{"compound": "Y₃C", "space_group": "R3̄m, rhombohedral", "system": "(112̄0) slab, 3.5 Å slab", "method": "rMS-RPBEl", "remark": "doubtful: it includes the strain energy of another functional's geometry", "γ_surf [J m-2]": 0.97}
{"compound": "orthorhombic Bi₂S₃", "method": "TPSS", "CBM effective mass [m_e]": 0.36, "lab value": "electron mass = 0.76 m_e (polycrystal, 3.4e+19 carriers per cm³, 295 K)"}
{"compound": "Cd₂Zn₂Mg₄TeSSe₆", "space_group": "Cm, monoclinic", "method": "PBEsol", "E_form [eV/atom]": -0.87}
{"compound": "In₃GaCo₃", "space_group": "R3̄m, rhombohedral", "method": "r2SCAN", "E_form [eV/atom]": 0.09}
{"compound": "Ca₂SrTe₃", "space_group": "P3̄m1, trigonal", "system": "(112̄0) slab, 13.6 Å slab", "method": "HSE06", "theoretical energy band gap [eV]": 2.29}
{"compound": "InAg₂AuCa₄", "space_group": "R3̄m, rhombohedral", "system": "La replacing Ca (14-fold site), 1 out of 16", "method": "r2SCAN", "N(E) within ~0.4 eV of E_F [states/eV per atom]": 0.542}
{"compound": "SrBa₂S₃", "space_group": "P3̄m1, trigonal", "system": "(101̄0) slab, 15.2 Å slab", "method": "AM05", "IP [eV]": 3.14}
{"compound": "Sn₂GaCr₁₂", "space_group": "I4/m, tetragonal", "method": "r2SCAN", "cell volume per atom [Å3/atom]": 12.6}